Calculated properties

At the r²SCAN level, ZrSrO3 (No. 14) shows a volume of 15.3 Å³/atom. Experiment gives ZrSrO3 (Pnma) a volume of 13.79 Å³/atom (diffraction).